Calculated properties

## ordered Cd0.75Zn0.25S in P-43m, #215, indium substituting for zinc (In_Zn), 25% In-doped
PBE results
calculated widest gap near the Fermi level: 1.429 eV
calculated gap between filled and empty levels: 0.000 eV

## CaF2 in Fm-3m, S substituting for F, 1 in 32
r2SCAN results
calculated widest gap near the Fermi level: 5.252 eV
calculated gap between filled and empty levels: 0.000 eV
experiment: undoped CaF2 (Fm-3m): band gap = 12.6 eV

## ordered Si1.5Ge0.5C in C2, #5, arsenic substituting for germanium (As_Ge), 16.7% As-doped
PBEsol results
calculated widest gap near the Fermi level: 0.378 eV
calculated gap between filled and empty levels: 0.000 eV

## ScTlMo2O8 in P-3m1, #164, phosphorus substituting for oxygen (P_O) (1-fold site), 12.5% P-doped
r²SCAN+rVV10 results
calculated widest gap near the Fermi level: 0.841 eV
calculated gap between filled and empty levels: 0.000 eV

## rhombohedral Sb2Te3 in R-3m, #166, magnesium substituting for antimony (Mg_Sb), 12.5% Mg-doped
LDA results
calculated widest gap near the Fermi level: 0.394 eV
calculated gap between filled and empty levels: 0.000 eV
experiment: undoped Sb2Te3 (rhombohedral tetradymite-type, R-3m): band gap = 0.26 eV (4.2 K, tunnelling spectroscopy)

## InGa2N3 in Cm, Cd substituting for In (site 1 of 2), 1 in 4
PBE+D3(BJ) results
calculated widest gap near the Fermi level: 0.572 eV
calculated gap between filled and empty levels: 0.000 eV

## NaMnO2 in P2/c, #13, zinc substituting for manganese (Zn_Mn), 1 of 8 replaced
HSE06 results
calculated widest gap near the Fermi level: 1.610 eV
calculated gap between filled and empty levels: 1.610 eV
net spin moment of the cell: 3 μB
largest spin moment on one atom: 3.305 μB

## hexagonal LiIO3
HSE06 results
calculated widest gap near the Fermi level: 5.004 eV
calculated gap between filled and empty levels: 5.004 eV
experiment: band gap = 4.37 eV (298 K)